Crystal & Space group & System & Method & Remark & Result & experimental value \\
\hline
Mg₃O₈Sn₅ & P4mm, #99 & tin-site germanium (site 1 of 4), 1 of 10 replaced & HSE06 & - & theoretical widest gap near the Fermi level 1.793 eV; theoretical gap between filled and empty levels 1.793 eV & - \\
NO₃Sr₂Ta & Cmcm, #63 & nitrogen-site phosphorus, 25% P-doped & r²SCAN+D3(BJ) & - & theoretical widest gap near the Fermi level 0.780 eV; theoretical gap between filled and empty levels 0.780 eV & - \\
BaO₉Si₄ & P6̄c2, #188 & oxygen-site bromine (2-fold site), 1 of 18 replaced & HSE06 & - & theoretical widest gap near the Fermi level 2.236 eV; theoretical gap between filled and empty levels 2.112 eV; net spin moment of the cell 1 μB; largest spin moment on one atom 0.098 μB & - \\
HKO & P2₁/c, #14 & neutral copper interstitial, 24-site supercell & r²SCAN+D3(BJ) & - & theoretical widest gap near the Fermi level 0.814 eV; theoretical gap between filled and empty levels 0.530 eV & - \\
Ag₃AsO₄ & R3c, #161 & silver-site sodium, 1 of 12 replaced & HSE06 & - & theoretical widest gap near the Fermi level 1.592 eV; theoretical gap between filled and empty levels 1.592 eV & undoped Ag3AsO4 (P-43n): band gap 1.6 eV (powder) \\
Br₆K₂SnSr & R3, #146 & - & DD-PBE0 & - & theoretical widest gap near the Fermi level 5.300 eV; theoretical gap between filled and empty levels 5.300 eV & - \\
CMgO₃ & P321, #150 & neutral oxygen vacancy (site 2 of 2), 45-site supercell & HSE06 & - & theoretical widest gap near the Fermi level 5.149 eV; theoretical gap between filled and empty levels 5.149 eV & - \\
Al₄As₃Ga₂P₃ & Pm, #6 & arsenic-site sulfur (site 3 of 3), 1 of 6 replaced & r²SCAN+rVV10 & - & theoretical widest gap near the Fermi level 1.591 eV; theoretical gap between filled and empty levels 0.000 eV & - \\
F₆GaNaSn & P312, #149 & neutral copper interstitial, 27-site supercell & TASK & doubtful & theoretical widest gap near the Fermi level 2.635 eV & - \\
Bi₃SbSe₃ & P2₁/m, #11 & - & HSE06 & - & theoretical widest gap near the Fermi level 0.748 eV; theoretical gap between filled and empty levels 0.748 eV & - \\
monoclinic HfO2 & P21/c & - & LDA & - & theoretical widest gap near the Fermi level 3.882 eV; theoretical gap between filled and empty levels 3.882 eV & band gap 5.7 eV (monoclinic) \\
Ag3AsS4 & Pmn21 & Zn substituting for As, 1 in 4 & r2SCAN & - & theoretical widest gap near the Fermi level 0.625 eV; theoretical gap between filled and empty levels 0.000 eV & - \\
Al₃As₂B₃P₄ & P3m1, #156 & neutral boron vacancy (next to 4 P), 48-site supercell & HLE16 & doubtful: the moment doesn't fit the electron count, so bands are partly filled on this k-mesh & theoretical widest gap near the Fermi level 0.245 eV; theoretical gap between filled and empty levels 0.000 eV & - \\
Ga₈N₇P & Cm, #8 & neutral nitrogen vacancy (site 2 of 5), 32-site supercell & PBEsol & - & theoretical widest gap near the Fermi level 0.342 eV; theoretical gap between filled and empty levels 0.000 eV & - \\
ordered Hf₀.₂₅Ti₀.₇₅O₂ & Immm, #71 & neutral oxygen vacancy (site 2 of 3), 36-site supercell & HSE06 & - & theoretical widest gap near the Fermi level 3.280 eV; theoretical gap between filled and empty levels 0.000 eV; net spin moment of the cell 2 μB; largest spin moment on one atom 0.301 μB & - \\
AlIn₃N₆Sc₂ & P31m, #157 & - & HSE06 & - & theoretical widest gap near the Fermi level 2.504 eV; theoretical gap between filled and empty levels 2.504 eV & - \\
O₈Ta₂Zn₃ & C2/c, #15 & zinc-site selenium (site 1 of 2), 1 of 6 replaced & r2SCAN & - & theoretical widest gap near the Fermi level 2.247 eV; theoretical gap between filled and empty levels 2.247 eV & undoped O8Ta2Zn3 (C2/c): band gap 4.5 eV (powder, UV-Vis diffuse reflectance) \\
Cl₆Fr₂NaTl & Fm3̄m, #225 & - & DD-PBE0 & doubtful & theoretical widest gap near the Fermi level 4.511 eV & - \\
CdHg₄Te₇Zn₂ & Imm2, #44 & - & HSE06 & - & theoretical widest gap near the Fermi level 0.570 eV; theoretical gap between filled and empty levels 0.570 eV & - \\
Ruddlesden-Popper Mn₂O₇Sr₃ & - & neutral manganese vacancy, 48-site supercell & CAM-B3LYP & not the ground state; doubtful & theoretical widest gap near the Fermi level 3.268 eV & - \\
MgS₈V₄ & F4̄3m, #216 & sulfur-site tellurium (4-fold site), 1 of 32 replaced & r²SCAN+rVV10 & - & theoretical widest gap near the Fermi level 0.283 eV; theoretical gap between filled and empty levels 0.283 eV & - \\
AgAsBr₆Fr₂ & Fm3̄m, #225 & - & optB88-vdW & - & theoretical widest gap near the Fermi level 0.784 eV; theoretical gap between filled and empty levels 0.784 eV & - \\
Pb5S2Se2Te & Cm & - & r²SCAN+rVV10 & - & theoretical widest gap near the Fermi level 0.740 eV; theoretical gap between filled and empty levels 0.740 eV & - \\
ordered Cd₂Sn₀.₅Ge₀.₅O₄ & C2/m, #12 & - & r²SCAN+rVV10 & - & theoretical widest gap near the Fermi level 0.772 eV; theoretical gap between filled and empty levels 0.772 eV & - \\